Benchmark for Hf2Pd (I4/mmm)

Volume. Calculations give 19.47 Å³/atom with optB88-vdW, 18.81 Å³/atom with PBEsol, 19.96 Å³/atom with revPBE, 19.55 Å³/atom with PET-OMat-S (machine-learned potential), 19.37 Å³/atom with r²SCAN-L, 19.59 Å³/atom with PBE, 19.01 Å³/atom with r²SCAN+rVV10, 18.26 Å³/atom with LDA, 19.63 Å³/atom with CHGNet 0.3.0 (machine-learned potential), 20.16 Å³/atom with LAK, 19.45 Å³/atom with MACE-MPA-0 (machine-learned potential), 19.49 Å³/atom with HSE06, 19.27 Å³/atom with r²SCAN and 18.89 Å³/atom with PET-OMAD-S (machine-learned potential). Experiment gives 19.48 Å³/atom (diffraction).

Lattice constant c. Calculations give 10.63 Å with PBEsol, 10.8 Å with r²SCAN and 10.81 Å with PBE. Measurements give 11.061 Å (X-ray powder diffraction).

Lattice constant a. Calculations give 3.268 Å with r²SCAN, 3.286 Å with PBE and 3.255 Å with PBEsol. In the lab it is 3.251 Å (C11b).